Computed values

When BaC2CaO6 (space group R-3) is calculated with PBEsol, harmonic, the lowest non-acoustic phonon frequency at Γ using the PBEsol functional (negative values denote imaginary modes) is -55 cm⁻¹, the PBEsol wavenumber of the highest mode at q = 0 with no LO-TO correction is 1429 cm⁻¹, the PBEsol frequency of the softest cell-doubling mode (negative values denote imaginary modes) is -63 cm⁻¹, the largest imaginary phonon frequency from PBEsol (shown as negative, 0 if none) is -63 cm⁻¹ and the PBEsol highest phonon frequency ω_max is 1528 cm⁻¹. As measured, BaC2CaO6 (P21/m) has a highest zone-centre phonon of 1511 cm⁻¹ (295 K, Raman scattering).

We ran r2SCAN+rVV10 on Ba2Bi2Zn (space group Ibam) and found that its enthalpy of formation is -0.94 eV/atom.

When C3HfW2 (space group P-3m1) is calculated with r²SCAN, the enthalpy of formation is -0.21 eV/atom.

We ran HSE06 on Cs3PtI (space group Pm-3m) and found that its calculated Eg is 0.80 eV.

We ran r²SCAN on Co2La2O5 (space group I-42m) and found that its maximum altermagnetic splitting ΔE_max is 0.37 eV, its mean altermagnetic band splitting is 0.059 eV and its energy by which the lowest altermagnetic ordering is favored over its best non-AM competitor is 16.1 meV per magnetic atom.

We ran r²SCAN on B4ScZr (space group P6/mmm) and found that its enthalpy of formation is -0.98 eV/atom.

When post-perovskite CaO3Sn is calculated with r²SCAN, the net magnetic moment μ is 0.00 μB per atom.

When CePtSi (space group P-6m2) is calculated with r²SCAN (remark: the magnetic order is undecided), the maximum magnetic moment on an individual atom is 0.72 μ_B, the spontaneous magnetization is 0.14 T, the magnitude of the spin polarization at the Fermi level is 62 % and the energy change from FM to the most stable non-FM ordering is 3 meV per magnetic atom.

When BiCaLi (space group Pnma) is calculated with PBE, the calculated minimum direct band gap is 0.56 eV.

We ran r2SCAN+U on FeGe2KO6 (space group Fdd2) and found that its enthalpy of formation is -1.84 eV/atom.

When DyO(OH) (space group P-421m) is calculated with r²SCAN, the theoretical density is 7.77 g/cc and the ΔE vs. competing phases is -31 meV/atom. As measured, DyO(OH) (monoclinic, P21/m) has a density of 7170 kg/m³, or 7.17 g/cm³.

We ran PBE on D019 Ir3W and found that its compression modulus is 354 GPa.

We ran HSE06 on B2O3 (space group Cc) and found that its calculated minimum direct band gap is 9.78 eV.

When Y2CI2 (space group P-3m1) is calculated with HSE06, the calculated minimum direct band gap is 1.60 eV.

We ran HSE06 on Bi2I3Ir (space group C2/m) and found that its calculated Eg is 0.47 eV.

We ran r²SCAN on CrKN2Na (space group P-1) and found that its net magnetic moment μ is 0.00 μB per atom.

When B2CaO6V (space group P-1) is calculated with r²SCAN, the mean sound velocity (Debye average) is 4.49 km s⁻¹, the maximum speed of sound in any direction is 9.90 km s⁻¹, the minimum acoustic velocity v_min over all propagation directions is 2.89 km s⁻¹, the Zac (polycrystalline) is 26.7 MRayl and the Cahill's glass limit of the phonon thermal conductivity at 300 K is 1.43 W/m-K.

We ran DD-r2SCANH with spin-orbit coupling on BaThO3 (space group R-3c) and found that its calculated Eg is 5.79 eV.

We ran r²SCAN on AuK2Li3O4 (space group C2/m) and found that its enthalpy of formation is -1.44 eV/atom.

We ran r²SCAN on BaBeSiO4 (space group P63) and found that its atomic volume is 13.0 A^3/atom.

We ran r²SCAN on LuPb3 (space group I4/mmm) and found that its enthalpy of formation is -0.22 eV/atom.

When H2O4U (space group Cmce) is calculated with HSE06, the calculated Eg is 3.91 eV.

When H3KSi (space group R3m) is calculated with r²SCAN, the atomic volume is 18.4 A^3/atom. Measurements on H3KSi (Pnma) find a volume of 16.26 Å³/atom (diffraction).

When F12Ni3Zn2 (space group R-3) is calculated with r2SCAN+U, the enthalpy of formation is -2.18 eV/atom.